With HSE06+D3(BJ)-ATM, we obtain for HfZrTi₂O₈ [Pmm2, orthorhombic] (uniaxial [001] strain of +1.2%) a calculated smallest direct gap of 3.772 eV.
Calculations on PdCo₃GeSi₃ [R3, rhombohedral] (biaxially strained by +1% in the (0001) plane) with PBE yield a cell length a of 6.513 Å, a c-axis length of 8.023 Å, a density of 7.438 g/cm³, a mean nearest-neighbour distance of 2.363 Å, a minimum first-shell distance around Pd of 2.464 Å and a maximum first-shell Pd–neighbour separation r_max of 2.871 Å.
With PBE, we obtain for Cd₂BiNTe₆ [P31m, trigonal] an electronic DOS in a window of about ±0.2 eV centered on the Fermi energy of 0.483 states/eV per atom.
With PBEsol, we obtain for a sheet of Sc2In2SeTe5 (remark: doubtful) an electron affinity of 5.25 eV.
Calculations on Ga₂TeSe [P-6m2, hexagonal] with LDA (remark: doubtful: the gap is so narrow that the bands may be crossed or inverted) yield a calculated smallest direct gap of 0.021 eV. Measurements on GaTe0.5Se0.5 (alloy, monoclinic, C2/m) find a band gap of 1.8 eV (nanostructure, photoluminescence).
Calculations on TaWSe₄ [P-6m2, hexagonal] (biaxially strained by +4.5% in the (0001) plane) with r2SCAN+rVV10 yield an electronic DOS in a window of about ±0.2 eV centered on the Fermi energy of 0.436 states/eV per atom.
Calculations on ZrTiCu₂ [Cm, monoclinic] (uniaxial [001] strain of +1%) with LDA yield an electronic DOS in a window of about ±0.4 eV centered on the Fermi energy of 1.004 states/eV per atom and a maximum spin magnetic moment on a single atom of 0.001 μ_B.
With HSE06+D3(BJ), we obtain for TiSiO₄ [R3m, rhombohedral] (remark: doubtful: it includes the strain energy of another functional's geometry) an energy relative to the F-43m ordering of 11.92 meV/atom.
With LDA, we obtain for layered LiNbO₂ (biaxially strained by +2% in the (0001) plane) an average electron effective mass of 1.53 m_0.
Calculations on Ag₂In₂Bi [Cm, monoclinic] (same cell size and shape as Ag₂In₂Sn) with PBEsol (remark: doubtful: the k-mesh, or the interpolation on it, may be too coarse) yield an electronic DOS in a window of about ±0.2 eV centered on the Fermi energy of 0.358 states/eV per atom.
With rSCAN, we obtain for MoMnO₄ [Cmmm, orthorhombic] (at 5 gigapascals) an electronic DOS in a window of about ±0.2 eV centered on the Fermi energy of 0.380 states/eV per atom, an electron spin polarization in an energy window around E_F of 6.82 % and a maximum spin magnetic moment on a single atom of 3.163 μ_B.
With PBE, we obtain for Ni₄PdCuSn₂ [R-3m, rhombohedral] a V/N of 13.8 A^3/atom.